Na3Ca3AlSb4 [P63mc]
functional: HSE06+D3
atomic volume: 28.0 Å³ per atom
experimental value: volume = 30.01 Å³/atom (200 K, diffraction)

IrNbTe4 [P2/m]
functional: r2SCAN+rVV10
theoretical bandgap energy: 0.00 eV

CaMo2O4 [Pnma]
functional: r2SCAN+U
modulus of rigidity (G): 72 GPa
Young's modulus E: 190 GPa

beta-N4Si3, Be_i defect
functional: r2SCAN, against HSE06's band edges
EC − ED: 1.33 eV
acceptor level above the VBM: 4.91 eV
deepest defect level measured from the nearest band edge: 2.85 eV

Y8MgNi3F32 [C2/m]
functional: r2SCAN+U
remark: the magnetic order is undecided
magnetization M: 0.05 μB per atom

CaMg11Al [C2/m], interstitial H
functional: DFT-r2SCAN
interstitial hydrogen binding energy: 0.11 eV
volume occupied by a single inserted H atom: 1.4 Å³
change in total magnetization of the cell upon insertion of one H atom: 0.00 μ_B

AgGa2Tb [Pnma]
functional: DFT-HSE06
remark: 4f levels left out
theoretical bandgap energy: 0.00 eV

CGaTa2 MAX phase [P6_3/mmc]
functional: RPBE
remark: −0.98 eV on another face
H adsorption energy (RPBE): -0.098 eV

B6Ba7O18Sn [R-3]
functional: DFT-HSE06
theoretical bandgap energy: 5.43 eV

zircon-type AsO4Y
functional: DFT-r2SCAN
atomic volume: 13.1 Å³ per atom
experimental value: volume = 12.40 Å³/atom (diffraction)

cuspidine-type Ga2Gd4O9
functional: HSE06, on the structure from r2SCAN
optical permittivity ε_opt: 3.57

sulfospurrite (Ca5O12SSi2)
functional: DFT-r2SCAN
bulk modulus: 80 GPa